Computed values

## CuNi2Pt2Ru3 (Fmmm, no. 69), +2% (001) biaxial strain, out-of-plane dimension fixed
LDA results
calculated electronic band gap: 0.00 eV

## As2BrCa4H (R-3m, no. 166), cell parameters taken from Sr4As2HBr
HSE06 results
calculated electronic band gap: 2.48 eV

## GaAlP2 (I-42d)
PBEsol results
mean atomic volume: 20.3 A^3/atom

## Ba2MoO6Zn (Fm-3m, no. 225)
PBEsol results
ρ: 6.736 g/cm^3
average nearest-neighbour interatomic distance: 2.127 Å
a: 8.065 Å
average nearest-neighbor distance at the 6-coordinate Mo site: 1.922 Å
experimental value: a = 8.103 Å